Computed values

We ran HSE06+D3(BJ)-ATM on GaCdInO4 (gallium cadmium indium oxide) (No. 160) (7.5 GPa) and found that its computed E_g (direct) is 2.414 eV.
We ran HSE on perovskite-type NbRbO3 (No. 38) ((001) biaxial strain, ε = -4.5%) and found that its computed E_g (direct) is 4.319 eV.
When GaAl3N4 (gallium aluminum nitride) (No. 215) ((001) biaxial strain, ε = +1.6%) is calculated with HSE06@PBE, the computed E_g (direct) is 4.475 eV. Measurements on GaAl3N4 (alloy, P63mc) find a band gap of 5.2 eV (film, doped, 295 K, photoluminescence).
We ran HSE on Sc2GaAl2N5 (Imm2) and found that its computed E_g (direct) is 3.675 eV.
We ran PBE0 on 3C-SiC (F-43m) and found that its computed E_g (direct) is 6.442 eV. Measurements on it find a smallest direct gap of 6.0 eV (3C, 298 K).
When ZnCu2SiS4 (No. 31) is calculated with GGA-PBEsol, the computed E_g (direct) is 1.381 eV. As measured, it has a smallest direct gap of 3.48 eV (wurtz-stannite, single crystal, E parallel to c, extrapolated to 0 K, piezoreflectance).
When La2ScAlO6 (lanthanum scandium aluminum oxide) (No. 148) ((0001) biaxial strain, ε = +1.6%) is calculated with GGA-PBE, the computed E_g (direct) is 4.226 eV.
When cuprite Cu2O is calculated with HSEsol, the computed E_g (direct) is 2.051 eV. Measurements on it find a band gap of 2.1 eV (298 K).
When MgSnZn2O4 (Pm) is calculated with GGA-PBEsol, the computed E_g (direct) is 1.646 eV.
We ran GGA-PBE on K2SbNbO6 (No. 225) and found that its computed E_g (direct) is 1.421 eV.
We ran PBE0@PBE on Hf3ZrSe8 (hafnium zirconium selenide) (No. 25) and found that its computed E_g (direct) is 1.783 eV.
When Ga2AlP3 (gallium aluminum phosphide) (No. 119) (2 GPa) is calculated with GGA-PBE, the computed E_g (direct) is 1.790 eV.
When FeSi-type RuGe ((001) biaxial strain, ε = -1.5%) is calculated with AM05 (remark: doubtful: the gap is so narrow that the bands may be crossed or inverted), the computed E_g (direct) is 0.207 eV. Experiment gives unstrained RuGe (B20 cubic, P213) a band gap of 0.15 eV (ceramic, electrical resistivity).
When PbHfN2 (lead hafnium nitride) (No. 156) is calculated with HSE, the computed E_g (direct) is 1.810 eV.
When Ga3AlO6 (Cm) is calculated with PBEsol+D3, the computed E_g (direct) is 2.334 eV. Experiment gives Al0.5Ga1.5O3 (alloy, monoclinic beta, C2/m) a band gap of 5.15 eV (film, XPS energy loss onset).
We ran GW (G0W0@PBE) on CsLiSnN2 (cesium lithium tin nitride) (No. 115) ((001) biaxial strain, ε = +0.5%) and found that its computed E_g (direct) is 1.367 eV.
When low cristobalite (SiO2) is calculated with GGA-PBE, the computed E_g (direct) is 5.504 eV. Measurements on SiO2 (P42/mnm) find an optical gap of 8.75 eV (single crystal, 290 K, optical absorption threshold).
We ran HSE06@PBE on InTe (indium telluride) (No. 58) (remark: doubtful) and found that its computed E_g (direct) is 1.384 eV. Experimentally, InTe (I4/mcm) has a band gap of 0.22 eV (polycrystal, optical absorption).
We ran r²SCAN on Al3GaSb4 (aluminum gallium antimonide) (No. 215) (same cell size and shape as Al3GaBi4) and found that its computed E_g (direct) is 0.711 eV.
We ran HSE06@PBE on SnSi2O6 (No. 15) ((100) biaxial strain, ε_∥ = +1%, ε_⊥ = 0) and found that its computed E_g (direct) is 5.105 eV.
We ran HSE06@PBE on PbAs2S4 (No. 62) (3 GPa) and found that its computed E_g (direct) is 1.405 eV.
We ran GGA-PBE on CdF2 (cadmium fluoride) (No. 136) and found that its computed E_g (direct) is 2.847 eV. Experiment gives CdF2 (Fm-3m) a smallest direct gap of 8.7 eV.
We ran LDA on SrCaSn2O6 (strontium calcium tin oxide) (No. 121) and found that its computed E_g (direct) is 2.379 eV.
We ran PBE+D3 on AlGa3P3As (No. 8) ((001) biaxial strain, ε = +2%) and found that its computed E_g (direct) is 1.116 eV.
We ran PBE+D3 on beta-Si3N4 (P63/m) (+3% biaxial strain in the (11-20) plane) and found that its computed E_g (direct) is 4.053 eV. Measurements on unstrained Si3N4 (γ, spinel, Fd-3m) find a band gap of 5.05 eV (direct).
We ran HSE on AgCuO (silver copper oxide) (No. 67) (remark: doubtful: the step to a band edge, which was taken from another method's bands, may not hold here) and found that its computed E_g (direct) is 1.605 eV.
We ran HSE06@PBE on SrAl2ZrO6 (strontium aluminum zirconium oxide) (No. 155) and found that its computed E_g (direct) is 5.431 eV.
When B2NP (No. 8) ((001) biaxial strain, ε = -0.75%) is calculated with HSE06@PBE, the computed E_g (direct) is 2.000 eV.
When Cd3ZnS4 (cadmium zinc sulfide) (No. 215) is calculated with GGA-PBE, the computed E_g (direct) is 1.192 eV.
When PbCdO2 (P4mm) is calculated with HSE06@PBE, the computed E_g (direct) is 3.014 eV.
When GaAl3O6 (gallium aluminum oxide) (No. 148) (same cell size and shape as InAl3O6) is calculated with r²SCAN, the computed E_g (direct) is 4.597 eV. Experiment gives GaAl3O6 (alloy, R-3c) a band gap of 7.88 eV (film, XPS energy-loss onset).
When KI (potassium iodide) (No. 225) (4 GPa) is calculated with r²SCAN, the computed E_g (direct) is 5.157 eV. Experimentally, KI (B1 (NaCl-type), Fm-3m) at ambient pressure has a band gap of 6.2 eV.